Compound  Symmetry  Method  Volume per atom [Å3/atom]  measured
monoclinic Ag2Al2Au3  C2/m  r2SCAN  17.4  -
tetragonal Co9Si4Tb  I4/mcm  r2SCAN  12.1  volume 12.43 Å³/atom (diffraction)
orthorhombic CaCo2F8Mg  Cmmm  r2SCAN+U  12.4  -
rhombohedral AgCl6LiSn2  R3  r2SCAN+rVV10  26.0  -
KCoMnCl6  P1  r2SCAN+U+rVV10  25.8  -
tetragonal Pt6ScSn  P4/mmm  r2SCAN  16.0  -
trigonal As3LaY2  P-3m1  r2SCAN+rVV10  26.1  -
rhombohedral Mn3RhTe8  R-3m  r2SCAN+rVV10  26.6  -
Ti2VB2  P4/mbm  r2SCAN  11.3  -
cubic Ag3O4Sr  Pm-3n  r2SCAN  13.9  -
Nb5W2Mo5  C2/m  r2SCAN  16.5  -
YSc6Zr2  P-6m2  r2SCAN  25.6  -